cobalt arsenic sulfide (P2<sub>1</sub>3); DFT (PBEsol); theoretical energy gap 0.9 eV; vs experimental value: CoAsS (cobaltite, Pca21): band gap 0.6 eV (298 K)
BaCu2Se2 (Pnma); M06-HF; theoretical energy gap 6.9 eV; vs experimental value: optical gap 1.8 eV (roughly, at room temperature, by optical transmission and diffuse reflectance, on a polycrystal)
Ag<sub>4</sub>Zn<sub>2</sub>SnSiO<sub>8</sub> (P1); GW (G0W0@r²SCAN); theoretical energy gap 1.5 eV
Mg<sub>4</sub>Pt<sub>3</sub>Hg (P4/mmm); AM05; theoretical energy gap 0.0 eV
Mg<sub>2</sub>Al<sub>2</sub>Se<sub>5</sub> (P-3m1), at 2 GPa; rev-vdW-DF2; theoretical energy gap 1.3 eV
SiH<sub>8</sub> (I-4m2), at 1 GPa; DD-RSH-CAM; theoretical energy gap 10.7 eV
In<sub>3</sub>Ga<sub>4</sub>SbAs<sub>6</sub> (Cm), +2% biaxial strain in the (001) plane; BEEF-vdW; theoretical energy gap 0.0 eV
HfPd<sub>2</sub>Se<sub>6</sub> (C2/m); HSE06 hybrid DFT; theoretical energy gap 0.3 eV
MgSnZn2O4 (Pmm2); HSE06 hybrid DFT; theoretical energy gap 2.1 eV
CuNCO (Cmcm); DD-r²SCANH+SOC; theoretical energy gap 3.6 eV
GaB4NP4 (R3m); GFN1-xTB (tight binding); theoretical energy gap 0.0 eV
Ca3Mn2CoRu3P6 (F222); WC; theoretical energy gap 0.0 eV
carbon disulphide (Pbcn), at 2 GPa; HISS; theoretical energy gap 3.7 eV
Cu<sub>6</sub>Sn<sub>2</sub>BiSb (P-6m2); OFR2; theoretical energy gap 0.0 eV
AgPS (Pnma), +1.5% shear strain between [010] and [100]; DFT (PBEsol); theoretical energy gap 0.0 eV
scrutinyite (lead(IV) oxide), -0.8% uniaxial strain along [100]; BEEF-vdW; theoretical energy gap 0.0 eV; vs experimental value: unstrained PbO2 (β, P42/mnm): optical gap 1.7 eV
Cs2SCl2Br4 (I4/mmm), on the lattice of Cs2SeCl2Br4; LC-ωPBE; theoretical energy gap 6.8 eV
CaAgBi<sub>2</sub> (P4/nmm); HSE06 hybrid DFT; theoretical energy gap 0.0 eV
Cs4RbKP2 (P-6m2); HSE06 hybrid DFT; theoretical energy gap 0.6 eV
TaCo<sub>2</sub>Al<sub>5</sub> (I4/mmm), at 1.5 GPa; HISS+SOC; theoretical energy gap 0.0 eV
AgAu<sub>7</sub>CuSn<sub>2</sub> (Cm); HSEsol; theoretical energy gap 0.0 eV
Ta<sub>5</sub>CN<sub>4</sub> (R-3m), at 3 GPa; HSE06 hybrid DFT; theoretical energy gap 0.0 eV
Cd2MgSe3 (Immm), on the lattice of Ca2MgSe3; LAK; theoretical energy gap 0.6 eV
ZrPtS<sub>3</sub>Se (Pm); HSE06 hybrid DFT; theoretical energy gap 1.4 eV
V<sub>6</sub>Cu<sub>3</sub>Ag (Amm2), +1% biaxial strain in the (100) plane; DFT (PBEsol); theoretical energy gap 0.0 eV
iron disilicide (Cmce), at 6 GPa; M08-SO; theoretical energy gap 3.8 eV; vs experimental value: FeSi2 (β, Cmce) at ambient pressure: band gap 0.87 eV (pseudo-direct, approximate)
Na<sub>2</sub>CdGeS<sub>4</sub> (I-42m); r2SCAN meta-GGA; theoretical energy gap 2.0 eV
ZnIn<sub>2</sub>GeO<sub>6</sub> (R3), -1.6% uniaxial strain along [0001]; HSE06 hybrid DFT; theoretical energy gap 3.3 eV
hexagonal GST147, +1.5% shear strain between [0001] and [1-100]; SCAN0; theoretical energy gap 1.1 eV; vs experimental value: GeSb4Te7 (amorphous): optical gap 0.5 eV (film, optical transmission)
MoRuIrO6 (P-3m1), P-3m1 order with 33% unlike pairs; HSE06 hybrid DFT (remark: not the ground state); theoretical energy gap 0.0 eV
C<sub>10</sub>H<sub>6</sub>O<sub>6</sub> (C2/c); HSE06+D3(BJ); theoretical energy gap 3.5 eV
SrZnGe<sub>2</sub>O<sub>6</sub> (R-3); DFT (PBEsol); theoretical energy gap 2.9 eV